DFT results

MACE-MPA-0 (machine-learned potential) run on rhombohedral Al4C3 (R-3m, #166) finished: atomic volume = 11.6 A^3/atom; vs observed: volume = 11.42 Å³/atom (diffraction)
r²SCAN run on Sr2Ir3Au (R-3m, #166) finished: atomic volume = 19.7 A^3/atom
LDA run on Bi3SbTe4S2 (Pm, #6) finished: atomic volume = 29.5 A^3/atom
HSE06 run on Ta2Fe2MoNi (C2/m) (remark: doubtful) finished: atomic volume = 14.7 A^3/atom